{"formula": "Mg5S4Se", "sg": "I-4m2", "case": "P replacing S (site 2 of 2), 12.5% P doping", "xc": "DFT-PBEsol", "maximum site-projected spin moment [μ_B]": 0.293}
{"formula": "F2Sr", "case": "(110) surface slab, thickness ≈ 8 Å, Pb substituted for the outermost Sr", "xc": "r²SCAN+SOC", "E_vac − E_VBM [eV]": 6.47}
{"formula": "beta-GaSe", "sg": "P63/mmc", "case": "two-dimensional crystal, thickness of 4 layers", "experiment": "GaSe (phase not stated): electron affinity = 3.35 eV", "xc": "MS2", "CBM depth below vacuum [eV]": 3.88}
{"formula": "BrCl5Cr2", "case": "two-dimensional crystal", "xc": "DFT-PBEsol", "remark": "doubtful", "E_vac − E_VBM [eV]": 6.29}
{"formula": "HfSe4Zr(11-20) slab", "sg": "R-3m", "case": "7.4-Å-thick slab", "xc": "rev-vdW-DF2", "WF [eV]": 5.03}
{"formula": "orthorhombic NiGe", "sg": "Pnma", "case": "(001) surface, 11.5 Å film", "xc": "DFT-PBE", "WF [eV]": 4.36}
{"formula": "GeO4Si(010) slab", "sg": "Cmmm", "case": "9.2-Å-thick slab", "xc": "MS2", "remark": "doubtful: it includes the strain energy of another functional's geometry", "surface energy γ [J m-2]": 1.28}
{"formula": "HfKLaO6Ti", "sg": "F-43m", "xc": "DFT-PBE", "remark": "doubtful: the cell and its end members may not have kept one structure", "ΔH_mix relative to KLaTi2O6 (Fm-3m) and KLaHf2O6 (Fm-3m) [meV atom⁻¹]": 3.812}
{"formula": "cubic diamond (C)", "case": "neutral C interstitial, 54 atoms per supercell, pure elements as reference", "xc": "SevenNet-0 (machine-learned potential)", "ΔEf [eV]": 6.53}
{"formula": "CGe2Sn2", "sg": "Cm", "xc": "AM05", "remark": "doubtful: it includes the strain energy of another functional's geometry", "ΔEf [eV/atom]": 0.51}
{"formula": "θ-Al2O3(100) slab", "case": "11.6-Å-thick slab", "xc": "DFT-PBE", "nearest-neighbor distance averaged over all atoms [angstrom]": 1.807, "film thickness measured between the outermost atomic centers [angstrom]": 9.749, "min. internuclear distance [angstrom]": 1.770}
{"formula": "AsGaSc2Ta2", "sg": "F222", "xc": "PET-OMAD-S (machine-learned potential)", "remark": "without LO-TO splitting", "highest phonon wavenumber at q = 0 (without LO–TO splitting) [cm^-1]": 295}
{"formula": "BaO3Zr(100) slab", "sg": "I4/mcm", "case": "6.0-Å-thick slab", "xc": "DFT-r2SCAN", "CBM depth below vacuum [eV]": 0.87}
{"formula": "Ge4Se3Sn2Te3", "sg": "Cm", "xc": "DFT-PBEsol", "lattice parameter a [angstrom]": 7.130, "lattice constant b [angstrom]": 12.49, "unit-cell parameter c [angstrom]": 7.354}
{"formula": "Ge2Si2TaW(100) slab", "sg": "C2/m", "case": "16.4-Å-thick slab", "xc": "DFT-r2SCAN", "WF [eV]": 4.39}
{"formula": "Cd2HgS3", "sg": "P3m1", "case": "Cu substituting for Hg, 1 in 4", "xc": "PBE+D3(BJ)+U", "calculated maximum gap around the Fermi energy [eV]": 0.391, "calculated E_LUMO − E_HOMO [eV]": 0.000}
{"formula": "GeS2Se2Sn", "sg": "Pm", "xc": "DFT (LDA)", "calculated lowest direct bandgap [eV]": 0.309}
{"formula": "Mo2N4TiV", "sg": "P-3m1", "xc": "DFT-PBE", "electronic density of states near the Fermi level (within about 0.4 eV) [states/eV per atom]": 0.374}
{"formula": "Mo2SeTe7W2", "sg": "Pm", "case": "Sb replacing Te (site 5 of 7), 1-in-14 replacement", "xc": "r²SCAN+SOC", "electronic density of states near the Fermi level (within about 0.4 eV) [states/eV per atom]": 0.292}
{"formula": "CoGePtSi", "sg": "Pmn21", "xc": "DFT-r2SCAN", "atomic volume [Å³ per atom]": 14.0}
{"formula": "LiO2Ti(001) slab", "sg": "I41/amd", "case": "8.4-Å-thick slab", "xc": "SevenNet-l3i5 (machine-learned potential)", "surface energy γ [J m-2]": 0.84}
{"formula": "CdO", "sg": "P42/mnm", "case": "(001) surface, 7.2 Å film", "xc": "DFT-r2SCAN", "nearest-neighbor distance averaged over all atoms [angstrom]": 2.113, "film thickness measured between the outermost atomic centers [angstrom]": 5.572, "min. internuclear distance [angstrom]": 2.106}
{"formula": "Ga3InSSe3", "sg": "P3m1", "case": "Cl replacing Se (site 3 of 3), 8.33% Cl doping", "xc": "DFT-HSE06", "remark": "doubtful: a missing or small moment may come from starting with too little spin, or none", "calculated maximum gap around the Fermi energy [eV]": 0.987, "calculated E_LUMO − E_HOMO [eV]": 0.000, "total magnetic moment per cell [μ_B]": 0.000, "maximum site-projected spin moment [μ_B]": 0.000}
{"formula": "MnI2", "sg": "P-3m1", "experiment": "ordered moment = 4.6 μB (hexagonal, for Mn, neutron diffraction)", "xc": "DFT-r2SCAN", "remark": "not the ground state", "maximum site-projected spin moment [μ_B]": 4.375}
{"formula": "wurtzite AlP", "sg": "P63mc", "case": "(10-10) surface, 10.0 Å film", "xc": "LAK", "E_vac − E_VBM [eV]": 6.11}
{"formula": "Y2CH2(11-20) slab", "sg": "P-3m1", "case": "5.4-Å-thick slab", "xc": "DFT-PBEsol", "film thickness measured between the outermost atomic centers [angstrom]": 3.552, "min. internuclear distance [angstrom]": 2.128}
{"formula": "MgPbS2(010) slab", "sg": "Pmmn", "case": "17.1-Å-thick slab", "xc": "HSE06@PBE", "E_vac − E_VBM [eV]": 4.97}
{"formula": "orthorhombic GeSe", "case": "two-dimensional crystal, thickness of 3 layers", "experiment": "GeSe (orthorhombic layered, Pnma): ionisation energy = 5.48 eV (XPS)", "xc": "DFT (LDA)", "E_vac − E_VBM [eV]": 4.82}
{"formula": "Ge2NbSe2Ta3", "sg": "C2", "xc": "DFT-PBE", "average bond length from Nb to its 6 closest atoms [angstrom]": 2.632, "average bond length from Ta to its 6 closest atoms [angstrom]": 2.642}
{"formula": "Ba2O6TiZr", "sg": "Cm", "case": "neutral O vacancy (next to 1 Ti), 30 atoms per supercell, pure elements as reference", "xc": "DFT-r2SCAN", "remark": "doubtful: it includes the strain energy of another functional's geometry", "ΔEf [eV]": 5.96}
{"formula": "InSbSeTe2", "sg": "R3m", "case": "sheet, 2 layers", "xc": "HSE06@PBE", "calculated VBM–CBM gap [eV]": 0.71}
{"formula": "InCu3O2", "sg": "P2", "xc": "DFT-PBE", "lattice parameter a [angstrom]": 4.644, "unit-cell parameter c [angstrom]": 9.687, "β (conventional cell) [deg]": 102.0}